Computed values

[r2SCAN+rVV10] RbAsO2 [Pbcm]: V/N = 19.0 A^3/atom [observed: volume 19.13 Å³/atom (diffraction)]
[r2SCAN] Y2Fe3NiGe2Si2 [C2]: volumetric mass density = 6.31 g/cc, E_coh per atom = 4.97 eV per atom, electronic density of states at the Fermi level N(EF) = 0.433 per eV per atom
[r2SCAN] NiSn(BO3)2 [#148]: formation energy = -2.11 eV per atom
[r2SCAN] VCoB2 [#62]: volumetric mass density = 6.43 g/cc, energy above the convex hull of competing phases = 109 meV atom⁻¹, E_coh per atom = 5.94 eV per atom, electronic density of states at the Fermi level N(EF) = 0.59 per eV per atom
[r2SCAN] Rb2Ba2Sr2W2O11 [#5]: magnetization M = 0.00 μB per atom
[r2SCAN] Mn2Ni2Zn [#107]: formation energy = -0.23 eV per atom
[r2SCAN] PbHfF6 [#67]: volumetric mass density = 7.42 g/cc, energy above the convex hull of competing phases = -20 meV atom⁻¹, E_coh per atom = 5.35 eV per atom
[DD-r2SCANH with spin-orbit coupling] Na2ZnTiO4 [P2/c]: calculated energy gap = 5.70 eV
[an optimally tuned hybrid (PBE-based, with a spin-orbit correction)] HgZn2Cl6 [#12]: calculated energy difference ΔEg between the smallest direct and fundamental band gaps using the optimally tuned (OT) hybrid = 0.14 eV
[r2SCAN+rVV10] Li2SiTeO6 [#146]: V/N = 9.7 A^3/atom
[r2SCAN+rVV10] Mg7Zr3As4Se6 [#156], treated as non-magnetic: volumetric mass density = 4.96 g/cc, E_coh per atom = 4.30 eV per atom, electronic density of states at the Fermi level N(EF) = 0.163 per eV per atom
[HSEsol] Li5GaSe4 [#6]: formation energy = -1.22 eV per atom
[r2SCAN] Li2PtAl [#225]: magnetization M = 0.00 μB per atom
[r2SCAN+U] Li5Fe3F12 [#1] (remark: the magnetic order is undecided): maximum local moment m_max = 4.08 μB, magnetization = 0.17 T, energy change from FM to the most stable non-FM ordering = -1 meV per magnetic atom
[r2SCAN+rVV10] ordered RbMgAs0.5P0.5 [#38]: formation energy = -0.77 eV per atom
[r2SCAN] LuCu3S3 [Cmc21]: volumetric mass density = 6.34 g/cc, E_coh per atom = 4.49 eV per atom [observed: LuCu3S3 (trigonal, P-3): density 6.44 g/cm³ (direct density measurement)]